DFT results

According to DFT-r2SCAN, Na₄ZrTi₄O₁₂ [#147] has an atomic volume of 11.6 Å^3/atom.
At the r²SCAN+rVV10 level, Ca₂BeAs₂ [#187] shows an atomic volume of 22.1 Å^3/atom.
According to DFT-r2SCAN, MgAgGa [Pnma] has an atomic volume of 17.9 Å^3/atom.
According to DFT-r2SCAN, Ba₃Pb₅S₈ [#160] has an atomic volume of 29.4 Å^3/atom.
According to r²SCAN+rVV10, Na₂BaPb [#59] has an atomic volume of 36.1 Å^3/atom.
According to DFT-r2SCAN, Ti2RhB2 [P4/mbm] has an atomic volume of 11.0 Å^3/atom.
At the DFT-r2SCAN level, rubidium chlorate (RbClO₃) [#160] shows an atomic volume of 17.3 Å^3/atom. In the lab, RbClO3 (R3m) shows a volume of 17.51 Å³/atom (diffraction).
According to DFT-r2SCAN, Zr₃Si [#62] has an atomic volume of 20.9 Å^3/atom.
According to DFT-r2SCAN, BaTe₂O₅ [#13] has an atomic volume of 17.8 Å^3/atom.
According to DFT-r2SCAN, ZnGa₂P₄ [#20] has an atomic volume of 20.5 Å^3/atom.
At the DFT-r2SCAN level, KMg₂Cd₂As₃ [#166] shows an atomic volume of 25.7 Å^3/atom.
At the DFT-r2SCAN level, D022 TiAl3 [I4/mmm] shows an atomic volume of 15.7 Å^3/atom.
According to r²SCAN+rVV10, CsYCdSe₃ [#63] has an atomic volume of 31.1 Å^3/atom. In the lab, it shows a volume of 30.91 Å³/atom (153 K, diffraction).
According to DFT-r2SCAN, Cs2SrP2O7 [C2/c] has an atomic volume of 17.4 Å^3/atom. In experiments on it, the volume is 17.33 Å³/atom (diffraction).
According to DFT-r2SCAN, NbPSe [#71] has an atomic volume of 17.6 Å^3/atom. Experimentally, it has a volume of 17.15 Å³/atom (diffraction).
At the DFT-r2SCAN level, TaAs [P-6m2] shows an atomic volume of 17.4 Å^3/atom.
At the DFT-r2SCAN level, In2Ga4O9 [P-3c1] shows an atomic volume of 10.7 Å^3/atom.
According to DFT-r2SCAN, rhombohedral mercury titanate [#161] has an atomic volume of 11.5 Å^3/atom.
At the DFT-HSE06 level, rock-salt calcium telluride shows an atomic volume of 32.5 Å^3/atom. Experimentally, it has a volume of 31.93 Å³/atom (diffraction).
At the r²SCAN+rVV10 level, calcium bromide (CaBr₂) [#164] shows an atomic volume of 32.2 Å^3/atom. In experiments on CaBr2 (Pnnm), the volume is 32.74 Å³/atom (diffraction).
At the DFT-r2SCAN level, InGa₃ [#166] shows an atomic volume of 20.6 Å^3/atom.
According to HSE06+D3, LiCd₂BrCl₄ [#160] has an atomic volume of 24.0 Å^3/atom.
According to DFT-r2SCAN, ThRu3C [Pm-3m] has an atomic volume of 14.9 Å^3/atom.
According to r²SCAN+D3, Ba₂PtCl₂ [#164] has an atomic volume of 32.4 Å^3/atom.
At the DFT-r2SCAN level, MgZn12 [R-3] shows an atomic volume of 14.7 Å^3/atom.
According to DFT-r2SCAN, NbMoB₄ [#191] has an atomic volume of 9.0 Å^3/atom.
At the DFT-r2SCAN level, GaAlH₆ [#148] shows an atomic volume of 8.5 Å^3/atom.
According to DFT-r2SCAN, PrIr2Si2 [P4/nmm] has an atomic volume of 17.3 Å^3/atom.
At the r²SCAN+rVV10 level, Ba₃GeSi₂O₉ [#15] shows an atomic volume of 17.2 Å^3/atom.
At the DFT-r2SCAN level, CsSiBr₃ [#160] shows an atomic volume of 36.4 Å^3/atom.
At the r²SCAN+U level, K₂AgCoF₆ [#225] shows an atomic volume of 15.3 Å^3/atom.
According to DFT-r2SCAN, LaCoGe₂ [#63] has an atomic volume of 19.4 Å^3/atom.